mBEEF predicts that HfZrMoRh (P4mm) (at 9 GPa) has an average volume per atom of 16.6 Å³ per atom.
DFT-r2SCAN predicts that YAlO3 (R-3) has an average volume per atom of 11.3 Å³ per atom. In the lab, YAlO3 (P63/mmc) shows a volume of 12.34 Å³/atom (diffraction).
SOGGA gives CaCu4Bi2 (R-3m) an average volume per atom of 18.8 Å³ per atom.
HSE12 predicts that Ag5Ge (Amm2) has an average volume per atom of 17.6 Å³ per atom.
MACE-MPA-0 (machine-learned potential) predicts that ZnS (P3m1) (-2% biaxial strain in the (11-20) plane) has an average volume per atom of 19.8 Å³ per atom. In the lab, unstrained ZnS (16-layer polytype, P63mc) shows a volume of 19.78 Å³/atom (diffraction).
r2SCAN+SOC predicts that IrAg3 (Cmmm) has an average volume per atom of 16.3 Å³ per atom.
DFT-r2SCAN predicts that ZrTiCoPd (P4mm) has an average volume per atom of 15.5 Å³ per atom.
DFT-r2SCAN predicts that Nb2Ru (C2/m) has an average volume per atom of 16.6 Å³ per atom.
DFT-r2SCAN predicts that Y3Fe2Zn (P4/mmm) has an average volume per atom of 21.8 Å³ per atom.
DFT-r2SCAN gives CaPd2Ag4 (I4/mmm) an average volume per atom of 18.5 Å³ per atom.
vdW-DF3-opt1 gives Ti2Mo2Se5Te3 (P3m1) an average volume per atom of 22.7 Å³ per atom.
OFR2 gives ScIn2AlN4 (R-3m) (+2.4% biaxial strain in the (0001) plane) an average volume per atom of 11.6 Å³ per atom.
DFT (LDA) predicts that CsKSb2SSe3 (P1) has an average volume per atom of 32.7 Å³ per atom.
HISS gives ordered Sn0.5Ge0.2Si0.3 (Imm2) an average volume per atom of 27.1 Å³ per atom.
HSE03 predicts that SrSnZnSb2 (Cmc21) has an average volume per atom of 29.8 Å³ per atom.
DFT (LDA) predicts that CrPt2Pd (P4/mmm) has an average volume per atom of 13.9 Å³ per atom.
DFT-r2SCAN gives Pt10InGa (C2/m) an average volume per atom of 15.5 Å³ per atom.
DFT-r2SCAN gives cubic YOH (F-43m) an average volume per atom of 12.2 Å³ per atom.
MACE-MPA-0 (machine-learned potential) gives Ba2Hg (I4/mmm) an average volume per atom of 46.1 Å³ per atom. In experiments on Ba2Hg (I4/mmm), the volume is 44.66 Å³/atom (diffraction).
MACE-MPA-0+D3(BJ) (machine-learned potential) gives Be2CdHgS4 (I-4) an average volume per atom of 18.5 Å³ per atom.
r2SCAN+rVV10 predicts that Ag4Pd4Ge (I4/mmm) has an average volume per atom of 15.7 Å³ per atom.
PET-OMat-S (machine-learned potential) predicts that Mg2NCl (P63/mmc) has an average volume per atom of 14.3 Å³ per atom.
DFT-r2SCAN gives Ag2B2S3Se (C2) an average volume per atom of 16.8 Å³ per atom.
DFT-PBEsol gives YVO4 (Cmcm) an average volume per atom of 14.8 Å³ per atom. Measurements on YVO4 (I41/amd) find a volume of 13.28 Å³/atom (diffraction).
DFT-HSE06 gives MgLa2Zn3Al4 (P-4m2) an average volume per atom of 21.0 Å³ per atom.
SCAN predicts that Li2MgCdAs2 (P-4m2) has an average volume per atom of 20.0 Å³ per atom.
PET-MAD-S 1.6 (machine-learned potential) predicts that Mg3V2O8 (Cmce) has an average volume per atom of 11.0 Å³ per atom.
HSE06+D3 predicts that 2H beta-GaSe has an average volume per atom of 25.1 Å³ per atom. Experiment gives it a volume of 24.13 Å³/atom (diffraction).
HSE12 gives La2YO3 (C2/m) an average volume per atom of 15.8 Å³ per atom.
PET-OMat-S (machine-learned potential) predicts that KSrMgIn (F-43m) has an average volume per atom of 36.2 Å³ per atom.
PET-OMat-S (machine-learned potential) predicts that SrInAs (P3m1) has an average volume per atom of 30.8 Å³ per atom.
DFT-PBEsol gives Pt2Al (Fm-3m) an average volume per atom of 15.9 Å³ per atom.